DFT results

ZnTe (F-43m), -0.5% biaxial strain in the (110) plane
functional: PBEsol on HSE06 bands + spin-orbit coupling
electron mobility at 300 K (mean over directions): 1450 cm²/(V s)
electron mobility at 300 K (in the strained plane, on average): 1440 cm²/(V s)
electron mobility at 300 K (normal to the strained plane): 1469 cm²/(V s)
hole mobility at 300 K (mean over directions): 190.4 cm²/(V s)
hole mobility at 300 K (in the strained plane, on average): 218.3 cm²/(V s)
hole mobility at 300 K (normal to the strained plane): 134.5 cm²/(V s)
observed: unstrained ZnTe (F-43m): hole mobility 100 cm²/(V s) (298 K); unstrained ZnTe (zincblende, F-43m): electron mobility 340 cm²/(V s) (300 K, intrinsic)

NaYSe₂ (#166)
functional: GGA-PBEsol
volume: 24.9 Å³ per atom

Al₃P₂Sb (#119), (001)-plane biaxial strain: -0.8%
functional: HSE06@PBE
computed band gap: 1.51 eV

LiAg₃Cl₄ (#221)
functional: GGA-PBE
computed band gap: 1.08 eV

TaN (#194)
functional: GGA-PBEsol
volume: 10.5 Å³ per atom
observed: volume 9.89 Å³/atom (diffraction)

B₂NP (#156)
functional: GGA-PBEsol
lattice constant a: 2.876 Å
lattice constant c: 4.853 Å
density: 3.181 g/cm³
mean distance to the nearest neighbour: 1.689 Å
shortest distance from B to its first shell of neighbours: 1.591 Å
longest distance from B to its first shell of neighbours: 1.730 Å

alpha-Ti (P63/mmc)
functional: GGA-PBE
density of states within about 0.2 eV of the Fermi level: 1.083 states/eV per atom
mean Fermi velocity: 2.522 10⁵ m/s
Drude plasma energy (mean over directions): 3.813 eV
Drude plasma energy (in the basal plane): 3.766 eV
Drude plasma energy (along c): 3.905 eV
resistivity times mean free path, ρλ (mean over directions): 11.74 10⁻¹⁶ Ω m²
observed: plasma energy 2.52 eV (Drude fit by eye to infrared optical constants)

HfVNbN₃ (#107), cell parameters taken from HfTiNbN₃
functional: GGA-PBEsol
computed band gap: 0.00 eV

CsCl-type RbCl
functional: GGA-PBEsol
remark: without LO-TO splitting
highest zone-center phonon: 102 cm⁻¹
observed: RbCl (Fm-3m): highest zone-centre phonon 118 cm⁻¹ (film, far-infrared transmission)

WMoCGe (P3m1)
functional: r²SCAN
resistivity from phonons at 300 K (in the basal plane): 34.85 μΩ cm
resistivity from phonons at 300 K (along c): 14.80 μΩ cm
electron-phonon coupling constant λ: 0.361
electrons' mean free path at 300 K: 6.865 nm

HfTiNbN₃ (#107)
functional: LAK
density of states within about 0.2 eV of the Fermi level: 0.310 states/eV per atom

Ga2AlN3 (I-4m2), +0.5% biaxial strain in the (001) plane
functional: HSE06
computed band gap: 3.75 eV
observed: Ga2AlN3 (alloy, P63mc): band gap 4.09 eV (film, photoluminescence peak)

cubic BaF2 (Fm-3m)
functional: GGA-PBE
computed band gap: 6.67 eV
observed: band gap 10.5 eV

ScInN₂ (#160)
functional: PET-OMat-S (machine-learned potential)
bulk modulus: 127 GPa

YAl₂ (#227)
functional: GGA-PBEsol
remark: without LO-TO splitting
highest zone-center phonon: 398 cm⁻¹

geikielite (MgTiO3) (R-3)
functional: PET-OMAD-S (machine-learned potential)
remark: without LO-TO splitting
highest zone-center phonon: 695 cm⁻¹
observed: highest zone-centre phonon 714 cm⁻¹ (powder, 293 K, Raman spectroscopy)